Calculated properties

[PET-OMat-S (machine-learned potential)] orthorhombic Ni₂GeSi [Pmn2₁, orthorhombic]: average volume per atom = 12.9 A^3/atom
[PBEsol] hexagonal Zr₂N₂S [P6₃/mmc, hexagonal], neutral Zr interstitial (Zrᵢ), supercell size: 40 atoms: largest host-atom relaxation distance = 0.198 Å
[PBEsol] rhombohedral Al₂O₃(112̄0) slab [R3̄, rhombohedral], thickness t = 9.6 Å: IP = 7.34 eV
[r2SCAN+rVV10] orthorhombic H₂CrO₂ [Cmc2₁, orthorhombic], two-dimensional (2D) nanosheet, thickness 1 layer (remark: not the ground state): CBM effective mass = 0.68 m0
[PET-OMat-S (machine-learned potential)] trigonal Fe₂PtNi₉ [P3̄m1, trigonal]: C44 = 76.01 GPa
[r2SCAN+SOC] ScSn3 [P63/mmc], (0001) surface, 11.3 Å film: density of states within about 0.2 eV of the Fermi energy = 0.680 states/eV per atom
[LDA] monoclinic HfZrIn₂(010) slab [P2₁/m, monoclinic], thickness t = 10.2 Å: work function Φ = 4.11 eV
[PBE] cubic Ba₂AgSb [Fm3̄m, cubic]: ΔEf = -0.75 eV per atom
[PBE+D3] chalcopyrite AgInSe2 [I-42d], (110) surface, 6.4 Å film: electron affinity = 4.02 eV
[PBE] ilmenite NaSbO₃: cell parameter a = 5.385 Å, c = 16.26 Å, ρ_calc = 4.703 g/cm3, nearest-neighbor distance averaged over all atoms = 2.081 Å, closest atom–atom distance = 2.015 Å [observed: a = 5.301, c = 15.932 Å (X-ray diffraction), density = 4.95 g/cm³ (brizziite, calculated from X-ray cell)]
[PET-OMat-S (machine-learned potential)] Cs2MgCdBr6 [P-3m1], (10-10) surface, 19.7 Å film: surface energy γ = 0.05 J m⁻²
[PBEsol] tetragonal NaKHCl [I4̄m2, tetragonal] (remark: doubtful: the cell and its end members may not have kept one structure): alloy formation enthalpy from the P4/mmm parent compounds NaKCl₂ and NaKH₂ = 28.25 meV atom⁻¹
[PET-OMat-S (machine-learned potential)] rhombohedral In₂NAs [R3m, rhombohedral], neutral vacant In site (Va_In) (3-fold site), -2% biaxial epitaxial strain on (0001) (ordered-phase indexing), 28-atom simulation cell, elemental phases as reference: E_form = 2.19 eV
[r²SCAN] monoclinic FePTe₃ [C2/m, monoclinic], two-dimensional (2D) nanosheet, thickness 1 layer: IP = 5.10 eV
[LAK] rhombohedral InAlS₃ [R3c, rhombohedral]: calculated largest spacing between adjacent energy levels near the Fermi level = 2.841 eV, calculated electronic gap between occupied and empty levels = 2.841 eV
[SCAN] W: average volume per atom = 15.5 A^3/atom [observed: volume = 15.85 Å³/atom (diffraction)]
[r²SCAN] HfZr5N6 [C2/m], (100) surface, 6.9 Å film: work function Φ = 1.98 eV
[PBE] BiSbS₃, two-dimensional (2D) nanosheet: IP = 5.95 eV
[PBE] cubic VRuSi(110) slab [F4̄3m, cubic], thickness t = 10.0 Å: density of states within about 0.2 eV of the Fermi energy = 1.080 states/eV per atom
[PBE+D3(BJ)] trigonal In₂Ga₂S₃Se [P3m1, trigonal]: cell parameter a = 3.764 Å, c = 15.99 Å
[PBEsol] monoclinic NiVTe₄(010) slab [P2₁/m, monoclinic], thickness t = 7.2 Å (remark: doubtful: the gap is so narrow that the bands may be crossed or inverted): calculated smallest direct gap = 0.039 eV
[PBE] chalcopyrite CdGeP2 [I-42d], (110) surface, 6.1 Å film: IP = 5.42 eV
[PBE] L12 Pd₃Pt: Debye temperature from elastic constants = 251.6 K
[MACE-MPA-0 (machine-learned potential)] orthorhombic Hf₂GaAl [Cmmm, orthorhombic]: average volume per atom = 18.5 A^3/atom
[r2SCAN+rVV10] hexagonal GaS [P6₃mc, hexagonal], two-dimensional (2D) nanosheet, 2-layer: IP = 6.19 eV [observed: GaS (P63/mmc): ionisation energy = 6.5 eV (ultraviolet photoemission in ultrahigh vacuum)]
[PBEsol] trigonal Pb₆S₅Se [P3̄m1, trigonal]: cell parameter a = 4.195 Å, c = 20.57 Å, ρ_calc = 7.850 g/cm3, nearest-neighbor distance averaged over all atoms = 2.961 Å, closest atom–atom distance = 2.952 Å
[MACE-MPA-0+D3(BJ) (machine-learned potential)] Mg3ZnO4 [C2/m], (010) surface, 7.6 Å film: surface energy γ = 2.38 J m⁻²
[PBE] monoclinic In₄GaP₄As [Cm, monoclinic]: cell parameter a = 7.246 Å, b-axis length = 4.183 Å, c = 17.29 Å
[PBE] TiVO4 [Cmmm], neutral O vacancy (next to 1 Ti and 2 V), 24-atom cell, from the pure elements: E_form = 3.24 eV
[PW91] rhombohedral NiSnBr₆ [R3, rhombohedral], two-dimensional (2D) nanosheet, thickness 1 layer: magnetization M = 0.25 Bohr magnetons per atom
[PBE] FePd [R-3m], (10-10) surface, 4.7 Å film: density of states within about 0.2 eV of the Fermi energy = 0.791 states/eV per atom, spin polarization ratio near the Fermi energy = -58.63 %, max. atomic spin moment ms = 3.011 μB
[PET-OMat-S (machine-learned potential)] tetragonal Co₂PtAl [I4/mmm, tetragonal]: average volume per atom = 12.8 A^3/atom